1. lead aluminum oxide PbAl2O4 [Ama2]: SevenNet-0+D3(BJ) (machine-learned potential) energy of formation -2.56 eV/atom
2. gold tin antimonide AuSn2Sb2 [Aea2]: SevenNet-l3i5 (machine-learned potential) (remark: without LO-TO splitting) top optical phonon 115 cm-1
3. lead tin selenide PbSn4Se5 [I4/mmm]: GGA-PBEsol (remark: without LO-TO splitting) top optical phonon 143 cm-1
4. Ag-Cu-In compound Ag2CuIn [P3m1], (11-20) surface plane, 8.9 Å slab: PET-OMAD-S (machine-learned potential) surface energy 0.69 J/m2
5. zirconium titanium nitride ZrTi2N3 [P-3m1], (10-10) surface plane, 5.3 Å slab: r²SCAN mean distance to the nearest neighbour 1.953 Å, distance between the film's outermost nuclei 4.163 Å, shortest distance between two atoms 1.909 Å
6. altaite (PbTe), neutral Pb-site vacancy (V_Pb), 32-atom host supercell, Te-rich regime: SevenNet-l3i5 (machine-learned potential) defect formation energy 0.47 eV
7. rock-salt SrS [Fm-3m], (001) surface, 14.8 Å film: PET-OMAD-S (machine-learned potential) surface energy 0.42 J/m2
8. Hf3S5Se [P3m1], As on the S site (As_S) (site 1 of 5), 1 out of 20: PBE+D3(BJ) computed gap between filled and empty levels 0.000 eV
9. ordered Hf0.5Ti0.5GeO4 [Immm]: PBE+U (remark: doubtful: it includes the strain energy of another functional's geometry) energy of mixing from TiGeO4 and HfGeO4 in the Cmmm structure 5.370 meV/atom
10. NbMoSSe3 [P3m1], neutral Mo-on-Se antisite defect (Mo_Se) (site 3 of 3), vs. pure elements, 24 atoms/cell: PET-OMAD-S (machine-learned potential) (remark: doubtful: it includes the strain energy of another functional's geometry) defect formation energy 3.93 eV
11. NaCl, (001) film, about 14 Å thick, with Li for the outermost Na: LDA electron affinity 2.14 eV
12. InAl4Sb5 [Imm2]: PET-OMat-S (machine-learned potential) volume 31.4 Å³/atom
13. LaPd2Sb2 [P4/nmm], (100) surface, 4.6 Å film: LDA work function 4.50 eV
14. ordered Sn0.5Ge0.5 [P4/nmm]: r²SCAN density of states within about 0.4 eV of the Fermi level 0.460 states/eV per atom
15. barium sulfide Ba2S3 [I4_1md]: PET-OMat-S+D3(BJ) (machine-learned potential) energy of formation -1.79 eV/atom
16. GeSi2C3 [Cm], neutral Si-site vacancy (V_Si) (site 3 of 4), vs. pure elements, 36 atoms/cell: GGA-PBEsol defect formation energy 1.67 eV
17. Ge2Y2Te5 [P-3m1], neutral Te-site vacancy (V_Te) (next to 3 Y), 36-atom host supercell: rev-vdW-DF2 mean outward shift of the defect site's first shell of neighbours 0.018 Å, largest shift of a host atom 0.098 Å
18. cadmium fluoride CdF2, film with its surfaces parallel to the (111) planes, thickness ~10 Å, H replacing the outermost F atoms: r²SCAN ionization energy 5.87 eV
19. MgCoO2 [Pmn21], (100) surface, 6.6 Å film: PBE+U (remark: not the ground state) electron affinity 2.98 eV
20. ordered AlP0.5Sb0.5 [Ima2], Ge on the P site (Ge_P) (site 2 of 2), 1 out of 8: GGA-PBE substitution energy 1.42 eV
21. SiO2 [C2221], (110) surface, 4.3 Å film: SevenNet-l3i5 (machine-learned potential) surface energy 0.55 J/m2; vs measured: SiO2 (phase not stated): mean surface energy = 0.287 J/m²
22. tungsten molybdenum sulfide WMo2S6 [Cm], nanosheet, 2 monolayers: LDA (remark: doubtful) ionization energy 5.57 eV
23. titanium nickel germanide TiNiGe2 [Pmn2_1], (100) surface plane, 3.9 Å slab: GGA-PBEsol work function 4.54 eV
24. tin lead sulfide Sn3PbS4 [Pm-3m]: PET-OMat-S (machine-learned potential) shear modulus (Hill average) 25.61 GPa, Young's modulus (Hill average) 66.49 GPa, elastic constant C11 129.9 GPa, elastic constant C12 17.30 GPa, elastic constant C44 14.16 GPa, Poisson's ratio (Hill average) 0.298
25. AsSbCl3I3 [P3], nanosheet, 2 monolayers: r2SCAN+D3(BJ) (remark: doubtful) electron affinity 4.17 eV
26. Rb4WSeO6 [P3]: LDA volume 21.3 Å³/atom
27. hafnium zirconium chromium nitride HfZrCrN3 [P3m1], Mo on the Cr site (Mo_Cr), 1 out of 6: r2SCAN+rVV10 density of states within about 0.4 eV of the Fermi level 0.276 states/eV per atom, spin polarisation near the Fermi level 3.24 %, net spin moment of the cell 0.783 μB, largest spin moment on one atom 2.248 μB
28. Mg-Mn-Ni compound Mg3MnNi2 [Fd-3m]: GGA-PBEsol lattice constant a 11.33 Å; vs measured: a = 11.484 Å (X-ray powder diffraction)
29. ordered In0.25Al0.75P [Cm]: GGA-PBE static permittivity 11.2
30. Ta [Im-3m]: WC density of states within about 0.4 eV of the Fermi level 1.266 states/eV per atom
31. LaFeSi [P4/nmm], (100) surface, 8.1 Å film: r2SCAN+rVV10 computed band gap 0.00 eV
32. Cu2GaBi [P-6m2]: GGA-PBEsol energy of formation 0.06 eV/atom